Computed values

According to DFT-PBE, Ni2Pt2GeSi3 in Pm, monoclinic (-2% strain applied along the [100] axis) has a volume of 14 Å³/atom.
At the DFT-PBEsol level, cubic double perovskite WNiSr2O6 shows a volume of 12 Å³/atom. As measured, WNiSr2O6 (I4/m) has a volume of 12.22 Å³/atom (diffraction).
According to DFT-PBE, SnGe2Te3 in Cm has a volume of 30 Å³/atom.
At the PET-OMat-S (machine-learned potential) level, InN (-4.5% biaxial strain parallel to (10-10)) shows a volume of 15 Å³/atom. As measured, unstrained InN (P63mc) has a volume of 15.39 Å³/atom (diffraction).
According to DFT-PBEsol, AgBiO2 in P4mm has a volume of 15 Å³/atom.
At the PET-MAD-S 1.6 (machine-learned potential) level, Cd3Zn5 in Pmm2 (at 9 GPa) shows a volume of 15 Å³/atom.
At the DFT-PBE level, InAlO3 in C2/m shows a volume of 11 Å³/atom.
According to DFT-PBEsol, Lu2AsPO8 in I-4m2 (+0.8% biaxial strain in the (100) plane) has a volume of 12 Å³/atom.
According to PBE+D3, Ga3PAs2 in Imm2 has a volume of 23 Å³/atom.
According to optB88-vdW, tungstenite (WS2) in P63/mmc, hexagonal has a volume of 18 Å³/atom. Experimentally, WS2 (P63/mmc) has a volume of 17.68 Å³/atom (diffraction).
At the DFT-PBEsol level, CrMoO6 in P4/mmm (at 7.5 GPa) (remark: doubtful) shows a volume of 12 Å³/atom.
At the DFT-PBE level, SnGeC14 in P-42m, tetragonal shows a volume of 8 Å³/atom.
According to DFT-PBEsol, In4ZnCdO8 in F-43m, cubic (20 GPa) has a volume of 12 Å³/atom.
According to PET-OMAD-S (machine-learned potential), NbC in P63/mmc, hexagonal has a volume of 11 Å³/atom. Experiment gives NbC (Fm-3m) a volume of 11.16 Å³/atom (diffraction).
At the DFT-PBEsol level, beta′-ZnAg shows a volume of 15 Å³/atom. Experimentally, ZnAg (Pm-3m) has a volume of 15.72 Å³/atom (diffraction).
According to SevenNet-l3i5 (machine-learned potential), In2Sb2PAs3 in Pmm2, orthorhombic has a volume of 25 Å³/atom.
According to DFT (LDA), zinc-blende HgSe (+1.2% biaxial strain parallel to (111)) has a volume of 29 Å³/atom. Experimentally, unstrained HgSe (F-43m) has a volume of 28.07 Å³/atom (diffraction).
At the DFT-PBE level, NaLuSSe in I41md, tetragonal (+1.5% strain applied along the [110] axis) shows a volume of 23 Å³/atom.
According to PBE+D3(BJ), Sn2TiS6 in P-3m1, trigonal (+1.6% biaxial strain parallel to (0001)) has a volume of 22 Å³/atom.
According to r2SCAN+D3(BJ), In2Ga3N2As3 in Imm2 (+1% uniaxial strain along [100]) has a volume of 19 Å³/atom.
According to DFT-r2SCAN, CSi3 in R3m, rhombohedral has a volume of 15 Å³/atom.
At the DFT-r2SCAN level, Pb3SSe2 in C2/m, monoclinic (+3.6% biaxial strain parallel to (001)) shows a volume of 29 Å³/atom.
According to DFT-PBEsol, Li2NaRbCl6 in Pmm2, orthorhombic (4.5 GPa) has a volume of 19 Å³/atom.
According to rigid-ion Morse (force field), ScAl3O6 in P-3m1 (-2% biaxial strain in the (0001) plane) has a volume of 9 Å³/atom.